First-principles data

Q: What does LDA give for Co₃CrSb₄ [P3̄m1] (magnetic ordering: UUD)?
A: The net magnetic moment is 0.14 μB/atom.

Q: What does optB88-vdW give for C₁₄H₂₀MnN₂O₁₀ [P1̄]?
A: The net magnetic moment is 0.11 μB/atom.

Q: What does WC give for strontium iron tungstate (Sr₂FeWO₆) [Fm3̄m] (ferromagnetic configuration)?
A: The net magnetic moment is 0.39 μB/atom.

Task: estimate the PBEsol result for Fe₇Sn [I4/mmm] (uniaxial strain ∥ [001]: -3%, transverse dimensions constant).
Answer: net magnetic moment 1.89 μB/atom

Q: What does HISS give for AgCo₃TaTi [R3m]?
A: The net magnetic moment is 1.14 μB/atom.

Task: estimate the r2SCAN result for cubic Laves phase Co₂Ta.
Answer: net magnetic moment 1.04 μB/atom

Task: estimate the PBEsol result for MnBeSe2 [P-4m2] (spins parallel).
Answer: net magnetic moment 1.25 μB/atom

Task: estimate the PBEsol+SOC result for Ba2IrScO6 [Fm-3m] (remark: doubtful: a missing or small moment may come from starting with too little spin, or none).
Answer: net magnetic moment 0.00 μB/atom

Task: estimate the r2SCAN result for Fe2Co5Ni5 [C2/m] (-0.5% biaxial strain in the (010) plane).
Answer: net magnetic moment 1.52 μB/atom

Q: What does PBEsol give for As₂HoIO₄ [P4/mmm]?
A: The net magnetic moment is 0.50 μB/atom.

Q: What does PBEsol give for EuNi₄Sb₂ [P4₂/mnm]?
A: The net magnetic moment is 0.97 μB/atom.

Task: estimate the r2SCAN result for HgMnZn₃Zr [R3m] (ε_[0001] = +2.4%, uniaxial).
Answer: net magnetic moment 0.35 μB/atom

Task: estimate the SCAN result for MnSn2 [I4/mcm] (+2.4% uniaxial strain along [001], other dimensions held).
Answer: net magnetic moment 0.84 μB/atom

Q: What does r2SCAN give for NbTaTe₈VW [Cm] (+4.5% (100) biaxial strain, out-of-plane dimension fixed)?
A: The net magnetic moment is 0.21 μB/atom.

Task: estimate the MS2 result for CuHfO₃ [R3̄].
Answer: net magnetic moment 0.20 μB/atom

Task: estimate the PBEsol result for EuMnAlIn2 [P4/mmm].
Answer: net magnetic moment 1.40 μB/atom

Q: What does PBEsol+SOC give for quaternary Heusler CrFeCoGe [F-43m] (-1.6% biaxial strain in the (001) plane)?
A: The net magnetic moment is 0.75 μB/atom.
In the lab, unstrained CrFeCoGe (F-43m) shows a saturation moment per atom of 0.75 μB (polycrystal, 5 K, M(H) in a PPMS).

Q: What does PBEsol+SOC give for CoIr₂Ru [Pmmm] (magnetic ordering: UUD)?
A: The net magnetic moment is 0.00 μB/atom.

Task: estimate the AM05 result for C15 Fe₂Zr [Fd3̄m] (ε_biax = -1.5% in the (001) plane).
Answer: net magnetic moment 0.96 μB/atom
Experiment gives unstrained Fe2Zr (C15, Fd-3m) a saturation moment per atom of 1.07 μB.

Q: What does MS-B86bl give for Al₃MnNi₂Y₃ [P6̄2m] (ε_biax = -0.75% in the (0001) plane)?
A: The net magnetic moment is 0.37 μB/atom.

Task: estimate the HISS result for Ge₄MnS₅ [I4] (remark: not the ground state).
Answer: net magnetic moment 0.50 μB/atom

Task: estimate the AM05 result for Al₂CdCo₄Mn [Pmmm].
Answer: net magnetic moment 0.54 μB/atom

Q: What does rMGGAC give for CFe₂SnW [P4/mmm] (in the Fe₂CrCSn lattice)?
A: The net magnetic moment is 0.80 μB/atom.

Task: estimate the r2SCAN result for F₈InLi₂Ni [Cmmm] (under 6 GPa pressure).
Answer: net magnetic moment 0.08 μB/atom

Q: What does SOGGA give for Ca₃Mn₂N₄ [C2/m] (ferromagnetic configuration)?
A: The net magnetic moment is 0.11 μB/atom.

Q: What does LDA give for GeMn₃ [Pm3̄m] (ε_[001] = -1.5%, uniaxial)?
A: The net magnetic moment is 1.18 μB/atom.
Experimentally, unstrained GeMn3 (D0_22, I4/mmm) has a saturation moment per atom of 0.23 μB (298 K, composition Mn3.4Ge).

Task: estimate the HSE06 result for FeHfNaTe₄ [Cm].
Answer: net magnetic moment 0.15 μB/atom

Q: What does MS1 give for Ca₂CrO₄ [I4/mmm] (ferromagnetic configuration)?
A: The net magnetic moment is 0.29 μB/atom.

Q: What does vdW-DF-C09 give for vanadium diselenide (VSe₂) [P3̄m1] (ferromagnetic (101̄0) sheets with alternating magnetization) (remark: doubtful)?
A: The net magnetic moment is 0.00 μB/atom.

Task: estimate the PBEsol result for manganese(II) selenide (MnSe) [Cmcm] (remark: not the ground state; doubtful: it relaxed to a cell whose proportions differ from the given one's by over 8%).
Answer: net magnetic moment 1.97 μB/atom

Q: What does vdW-DF-cx give for RhPd3 [Pmmn] (remark: doubtful: the run may have ended in a false, metastable or unconverged electronic or spin state)?
A: The net magnetic moment is 0.00 μB/atom.

Q: What does rVV10+U+SOC give for Mg₅O₆V [C2/m]?
A: The net magnetic moment is 0.25 μB/atom.